Computed values

Experiment gives HgS (F-43m) a volume of 25.05 Å³/atom (diffraction). With PET-OMAD-S (machine-learned potential), we obtain for HgS in Cmc21 a volume of 25 Å³/atom.
With PBEsol, we obtain for B3 BeTe (+3.6% biaxial strain in the (110) plane) a volume of 23 Å³/atom.